Benchmark for Mo2Ni3Si Laves phase

Lattice constant c
- calculated, PBE: 7.529 Å
- lab: 7.578 Å

Lattice constant a
- calculated, PBE: 4.744 Å
- lab: 4.745 Å